First-principles data

DFT-PBEsol gives InAl3P3Sb in Pmm2 (+3% (001) biaxial strain, out-of-plane dimension fixed) an E_strained − E_unstrained of 19.56 meV atom⁻¹ and a ⟨σ_∥⟩ (tension positive) of 4.293 GPa.
hybrid DFT (HSE06) gives Zr3InC in Pm-3m an E_f of -0.66 eV/atom.
DFT (r2SCAN) gives Sr2OBrI in C2/m an E_f of -2.61 eV/atom.
SevenNet-l3i5 (machine-learned potential) predicts that TiCuAl4 in Cmmm has a lowest zone-center optical phonon frequency (negative if imaginary) of 52.71 cm⁻¹.
DFT-PBEsol gives Zr2Ga in I4/mcm an atomic volume of 19.7 Å³ per atom. Measurements on Zr2Ga (I4/mcm) find a volume of 20.39 Å³/atom (diffraction).
DFT (LDA) gives WPtRh in P4/nmm (remark: doubtful: it includes the strain energy of another functional's geometry) an E_f of -0.09 eV/atom.
DFT (r2SCAN) predicts that B3 BeS (uniaxial ε_[001] = +2%, ε_⊥ = 0) has an E_strained − E_unstrained of 2.792 meV atom⁻¹ and a tension-positive uniaxial stress of 3.209 GPa.
SCAN gives TiMo3S5Te3 in P3m1 a density of states within about 0.4 eV of the Fermi energy of 0.261 states/eV per atom.
PET-OMat-S (machine-learned potential) predicts that CaAl3Ge in Cm (remark: doubtful) has an E_f of -0.24 eV/atom.
hybrid DFT (HSE06) gives CdZn6S7 in R3m (+5.4% shear strain between [11-20] and [0001]) (remark: without LO-TO splitting) a top zone-centre optical mode of 345 cm⁻¹.
DFT (r2SCAN) predicts that HfTa2Pt2S10 in C2/m (+0.75% biaxial strain in the (100) plane) has a density of states within about 0.4 eV of the Fermi energy of 0.301 states/eV per atom.
TM gives BaAl2Zn2 in I4/mmm a density of states within about 0.2 eV of the Fermi energy of 0.429 states/eV per atom.
HISS predicts that BeZn2CdS4 in P-42m has a calculated minimum vertical band gap of 3.857 eV.
r2SCAN+rVV10 gives Ba2Cu3AgO4 in C2/m (uniaxial ε_[010] = +2%, ε_⊥ = 0) a calculated minimum vertical band gap of 1.822 eV.
DFT-PBEsol gives CaIrGe2 in R-3m (in the SrIrGe2 lattice) a mean NN distance of 2.679 Å and an average of the 6 shortest interatomic distances from the Ca site of 3.078 Å.
DFT-PBEsol gives AgInGeTe2S2 in C2 a B_0 of 29 GPa.